compound  space group  system  method  remark  result  measured
HfFe5S6  P-31m  -  rSCAN  not the ground state; doubtful: the run may have ended in a false, metastable or unconverged electronic or spin state  magnetic moment 1.04 μ_B/atom  -
monoclinic K₆Ag₂IBr₃  #5  -  GGA-PBEsol  -  static dielectric constant ε0 6.4  -
tetragonal Bi₃S₃O₂  #139  (001) in-plane biaxial strain of +2.4%, no out-of-plane cell relaxation  r2SCAN+D3(BJ)  -  average nearest-neighbor distance 2.424 Å; distance from bismuth to the closest atom in its first coordination shell 2.361 Å; maximum first-shell Bi–neighbour separation r_max 2.868 Å  -
orthorhombic ordered Sn₀.₁Ge₀.₃Si₀.₆  #44  -  GGA-PBEsol  -  GH 48.90 GPa; VRH Young's modulus 121.6 GPa; Hill-averaged Poisson ratio 0.243; Vickers hardness (empirical model) 7.384 GPa; longitudinal acoustic velocity (polycrystalline average) 6.151 km/s; S-wave velocity of the polycrystalline material 3.582 km/s  -
hexagonal CdZn₂O₃  #186  -  DD-r2SCANH  -  calculated band-gap energy 2.03 eV  -
rhombohedral PtTe  #166  uniaxial [1-100] strain of -1.2%  rev-vdW-DF2  -  average volume per atom 23.9 Å³ per atom  unstrained PtTe (R-3m): volume = 22.65 Å³/atom (diffraction)
stannite-type Cu₂CdGeTe₄  -  -  GW (G0W0@r2SCAN)  -  calculated band-gap energy 0.36 eV  -
orthorhombic HfSc₂Mn₃Ge₃  #38  -  vdW-DF-cx  doubtful: it includes the strain energy of another functional's geometry  mixing enthalpy with respect to P-62m ScMnGe and P-62m HfMnGe -2.554 meV per atom  -